| Compound | Space group | System | Method | Remark | Result | expt. |
|---|---|---|---|---|---|---|
| Rb2Zn3GeAs4 | #21 | +2% biaxial strain parallel to (001), zero out-of-plane strain | PET-MAD-S 1.6 (machine-learned potential) | - | energy relative to the unstrained cell 4.200 meV/atom; mean in-plane stress, positive in tension 1.266 GPa | - |
| HfZrMo4N6 | R3 | +1.6% biaxial strain in the (0001) plane, other dimensions held | BLYP | - | density of states within about 0.4 eV of the Fermi level 0.458 states/eV per atom | - |
| Ta5N6 | #193 | uniaxially strained by +0.8% along [11-20] | GGA-PBE | - | energy relative to the unstrained cell 0.915 meV/atom; uniaxial stress, positive in tension 3.426 GPa | - |
| HfTa2MoC4 | #160 | uniaxial strain ∥ [1-100]: +3%, transverse dimensions constant | r²SCAN | - | theoretical band gap 0.00 eV | - |
| Sc2TaNbO8 | #3 | sheared by +4.5% between the [010] and [100] axes | r²SCAN | - | mean electron effective mass 2.15 m_e | - |
| matlockite-type calcium hydride bromide | - | (001) in-plane biaxial strain of -1% | PBE+D3(BJ) | - | strain normal to the (001) plane 1.836 % | - |
| Y2MgZrO6 | #14 | fixed Y2CdZrO6 cell | GGA-PBE | - | theoretical smallest direct gap 3.514 eV | - |
| ZnHgSSe | P3m1 | at 1 GPa | r²SCAN | - | change in volume -1.587 % | - |
| rocksalt lithium chloride | - | uniaxially strained by -1.6% along [001] | GGA-PBE | - | volume 16.9 Å³/atom | unstrained LiCl (Fm-3m): volume 17.00 Å³/atom (diffraction) |
| CO2 (carbon dioxide) | #15 | - | GGA-PBEsol | - | mean electron effective mass 0.96 m_e | - |
| CrN | P-6m2 | - | r2SCAN+rVV10 | - | theoretical band gap 0.00 eV | - |
| NbTi3C2Si2 | Pmm2 | +1% biaxial strain in the (010) plane | GGA-PBE | - | density of states within about 0.2 eV of the Fermi level 0.677 states/eV per atom | - |
| HgCuSTe | #160 | - | PET-OMat-S (machine-learned potential) | - | shear modulus (Hill average) 12.22 GPa; Young's modulus (Hill average) 33.90 GPa; elastic constant C11 60.58 GPa; elastic constant C12 40.44 GPa; elastic constant C13 39.68 GPa; elastic constant C33 100.2 GPa | - |
| WC-type molybdenum monocarbide | - | at 3 GPa | GGA-PBE | - | lattice constant a 2.908 Å; lattice constant c 2.821 Å; density 8.678 g/cm³; mean distance to the nearest neighbour 2.193 Å; shortest distance from Mo to its first shell of neighbours 2.193 Å; longest distance from Mo to its first shell of neighbours 2.193 Å | MoC (WC type, P-6m2) at ambient pressure: density 8.774 g/cm³ (298 K, theoretical, from lattice constants); MoC (simple hexagonal, P-6m2) at ambient pressure: a = 2.9, c = 2.81 Å |
| Sn5SiGe6 | #157 | - | GGA-PBEsol | - | volume 27.1 Å³/atom | - |
| RuBC | P-6m2 | - | GGA-PBEsol | not the ground state | density of states within about 0.2 eV of the Fermi level 0.859 states/eV per atom; spin polarisation near the Fermi level -2.45 %; largest spin moment on one atom 0.544 μB | - |